{"formula": "Pb3Nb2ZrO9", "sg": "P-3m1, trigonal", "xc": "MACE-MPA-0 (machine-learned potential)", "remark": "without LO-TO splitting", "top optical phonon [cm⁻¹]": 595}
{"formula": "rock-salt InN", "sg": "Fm-3m", "case": "-1.6% biaxial strain in the (001) plane", "xc": "GGA-PBEsol", "remark": "without LO-TO splitting", "top optical phonon [cm⁻¹]": 333, "experiment": "InN (F-43m): highest zone-centre phonon = 457 cm⁻¹ (film, Raman scattering)"}